First-principles data

2H-AgAlO₂, Ag-site Co, substituted fraction x = 1/8 by HSE06 (remark: doubtful: the run may have ended in a false, metastable or unconverged electronic or spin state) -> calculated largest gap near E_F 0.751 eV, calculated ε(lowest unoccupied) − ε(highest occupied) 0.338 eV; vs measured: undoped AgAlO2 (Pna21): band gap = 2.83 eV